Calculated properties

crystal	space group	case	theory	calculated band gap [eV]	experiment
CuNiAl	P3m1	-	GGA-PBEsol	0.00	-
15R-SiC	-	-	GFN1-xTB (tight binding)	2.30	band gap 3.05 eV (15R, indirect, exciton gap)
intermetallic Cu2Au3Sn	#65	-	GGA-PBEsol	0.00	-
tetragonal LaVO4	-	biaxial ε∥ = +1.5%, (001) plane	HSE	4.69	unstrained LaVO4 (monoclinic monazite, P21/c): band gap 3.5 eV (powder)
Na2H11PO8	#31	ε_[100] = +3%, uniaxial	CAM-B3LYP	10.25	-
Sn2TiSe5Te	P3m1	-	OFR2	0.00	-
ZnO	F-43m	+3.38% shear strain between [110] and [001]	PBEsol+D3	0.78	unstrained ZnO (zinc blende, F-43m): band gap 3.27 eV
2H-GaS	-	under 4 GPa	DD-PBE0	2.05	GaS (P63/mmc) at ambient pressure: band gap 2.55 eV (derivative of transmittance and reflectance spectra)
Mn6SSeTe4	#156	-	HSE	1.31	-
ZnSiN2	#160	lattice fixed to that of ZnGeN2	r²SCAN	0.66	-
Cs2AuIrCl6	Fm-3m	-	GGA-PBEsol	0.00	-
Ca2PbO3 (calcium lead oxide)	#164	-	LC-ωPBE	7.65	-